Calculations on a (001)-oriented surface of Ag10PdSb (C2/m, no. 12) with DFT (PBEsol) yield a work function of 4.49 eV.
With DFT (r2SCAN), we obtain for a (110)-oriented surface of Heusler SnNi2Lu (Fm-3m, no. 225) (spin-unpolarized) a work function of 3.63 eV.
Calculations on a (130)-oriented surface of NiRaSi (C2/m, no. 12) (spin-unpolarized) with DFT (r2SCAN) yield a work function of 3.10 eV.
With DFT (r2SCAN), we obtain for the (110) surface of Mg10Pd9Au2 (I4/mmm) a work function of 4.20 eV.
With DFT (r2SCAN), we obtain for a (001)-oriented surface of PdTa2 (P4/nmm, no. 129) a work function of 4.38 eV.
With DFT (PBE), we obtain for a (110)-oriented surface of Be2AuIr (Fm-3m, no. 225) a work function of 5.27 eV.
Calculations on a (111)-oriented surface of BaSb2 (Cmcm, no. 63) with DFT (PBE) yield a work function of 3.47 eV.
With DFT (r2SCAN), we obtain for a (102)-oriented surface of Pt2BaAs2 (P4/nmm, no. 129) a work function of 3.94 eV.
Calculations on the (211) surface of USi3 (Pm-3m) with DFT (r2SCAN) yield a work function of 3.75 eV.
With r²SCAN+rVV10, we obtain for a (01-12)-oriented surface of ZrKTe2 (R-3m, no. 166) a work function of 3.66 eV.
Calculations on the (103) surface of ThRu2P2 (I4/mmm) with DFT (r2SCAN) yield a work function of 3.95 eV.
With DFT (PBE), we obtain for a (101)-oriented surface of RuYB2 (Pnma, no. 62) a work function of 2.52 eV.
With DFT (r2SCAN), we obtain for the (100) surface of SrPdPb (Pnma) a work function of 2.50 eV.
With DFT (r2SCAN), we obtain for a (010)-oriented surface of Ag3CuNiBa5 (Cmc2_1, no. 36) (spin-unpolarized) a work function of 2.17 eV.
With r²SCAN+rVV10, we obtain for the (100) surface of ThP (Fm-3m) a work function of 3.00 eV.
Calculations on a (001)-oriented surface of AuPdRa2 (P2_1/m, no. 11) with DFT (r2SCAN) yield a work function of 1.89 eV.
Calculations on a (010)-oriented surface of Ti2LuGe (Cmcm, no. 63) with DFT (r2SCAN) yield a work function of 2.80 eV.
With DFT (r2SCAN), we obtain for a (001)-oriented surface of ThAcB2C2 (C2/m, no. 12) a work function of 1.90 eV.
Calculations on the (100) surface of Au (Fm-3m) with r²SCAN+rVV10 yield a work function of 5.18 eV. When it is measured, the work function is 5.22 eV ((100) face).
Calculations on a (113)-oriented surface of Ni2BaAs2 (P4/mmm, no. 123) with DFT (r2SCAN) yield a work function of 3.55 eV.
Calculations on a (103)-oriented surface of Pd2HoSi2 (I4/mmm, no. 139) with DFT (r2SCAN) yield a work function of 4.17 eV.
With DFT (r2SCAN), we obtain for the (110) surface of half-Heusler MgCuBi (F-43m) a work function of 3.96 eV.
With DFT (r2SCAN), we obtain for a (110)-oriented surface of NiBaSi2 (Cmcm, no. 63) (spin-unpolarized) a work function of 2.09 eV.
With DFT (r2SCAN), we obtain for a (201)-oriented surface of PtLa2CaGe2 (Pnma, no. 62) a work function of 3.11 eV.